Within PET-OMat-S (machine-learned potential), the (110) surface of Mn3Au4 in I4/mmm (9.3 Å film) (remark: not the ground state) is found to have a surface energy of 0.87 J/m².
Within r2SCAN+SOC, rhombohedral Sn2Pd4ScY in #166 is found to have a density of states within about 0.2 eV of the Fermi level of 0.465 states/eV per atom.
hexagonal ZnPdY in #189 was studied in optPBE-vdW, where its density of states within about 0.4 eV of the Fermi level equals 0.661 states/eV per atom.
Within PET-OMat-S (machine-learned potential), Ir substituting for Rh in YRuRh2C in Cmmm (1 in 12) is found to have a substitution energy of 0.26 eV.
orthorhombic W9V2Nb in #71 was studied in r2SCAN+SOC, where its energy of mixing from VW3 and NbW3 in the Fm-3m structure equals 9.692 meV/atom.
The (10-11) surface of PdNi2 in P-3m1 (8.8 Å film) was studied in r2SCAN, where its surface energy equals 1.92 J/m².
Within r2SCAN, tetragonal GaMn4Hf5 (110) in #123 (t_film = 8.9 Å) (remark: doubtful: the cells may differ in a second way, such as a distortion that only some of them made, so their differences needn't come from the stated change) is found to have a distance between the film's outermost nuclei of 7.844 Å.
Within LDA, S-site As (As_S) in tetragonal Ga2ZnS4 in #111 (substituted fraction x = 1/16) is found to have a net spin moment of the cell of 1 μB and a largest spin moment on one atom of 0.607 μB.
Within PBEsol, neutral Co on the Ta site (Co_Ta) in orthorhombic Co2TaB4 in #71 (35-atom simulation cell, with respect to the elemental phases) is found to have a defect formation energy of 2.96 eV.
Within PBEsol, WPt5Zn4 in P4/mmm is found to have a density of states within about 0.2 eV of the Fermi level of 0.331 states/eV per atom, a shear modulus (Hill average) of 89.15 GPa, a Young's modulus (Hill average) of 235.2 GPa, an elastic constant C11 of 394.7 GPa, an elastic constant C12 of 99.41 GPa and an elastic constant C13 of 173.0 GPa.
orthorhombic PdZrSb in #62 was studied in HSE06 (remark: doubtful: it includes the strain energy of another functional's geometry), where its energy of formation equals -0.95 eV per atom.
Within r2SCAN, a film with its surfaces parallel to the (010) planes of Ag2RbCl3 (thickness t ≈ 8 Å (ordered-cell indices), Au substitution at the outermost Ag sites) is found to have an electron affinity of 3.96 eV.
trigonal Ti2SiMoC4 in #156 was studied in LDA, where its density of states within about 0.4 eV of the Fermi level equals 0.399 states/eV per atom.
O-site H (H_O) (site 4 of 6) in triclinic P2WO8 in #2 (substituted fraction x = 1/32) was studied in HSEsol (remark: doubtful: a hybrid seldom loses a moment, so this one has probably kept a false state from its start), where its calculated widest gap near the Fermi level equals 3.307 eV, its calculated gap between filled and empty levels equals 0.000 eV, its net spin moment of the cell equals 0.000 μB and its largest spin moment on one atom equals 0.132 μB.
Within r2SCAN, Al-site Ge (Ge_Al) (site 4 of 6) in triclinic Al3As2Sb in #1 (substituted fraction x = 1/12) is found to have a calculated widest gap near the Fermi level of 0.295 eV and a calculated gap between filled and empty levels of 0.000 eV.
Within r2SCAN, monoclinic SnPb4S5 (010) in #12 (t_film = 8.3 Å) is found to have a calculated band gap of 1.41 eV. Experimentally, bulk Pb0.8Sn0.2S (alloy, Pnma) has a band gap of 1.22 eV (295 K, diffuse reflectance).